DFT results

Formula & Space group & Case & lab value & Method & Cell volume per atom [Å^3/atom] \\
\hline
CuAu-ordered CuInS2 & P-4m2 & -1% uniaxial strain along [100] & unstrained CuInS2 (I-42d): volume = 21.20 Å³/atom (diffraction) & DFT-PBE & 22 \\
TaNbSb2O10 & Pm & -1.5% biaxial strain in the (100) plane & - & PET-OMAD-S (machine-learned potential) & 14 \\
Ru2TaTi & P4/mmm & uniaxial strain ε = +0.5% along [001] & - & DFT-PBEsol & 15 \\
Ga3O6Sc & R-3 & ordered R-3 structure with 50% unlike-atom pairs & - & DFT-r2SCAN & 10 \\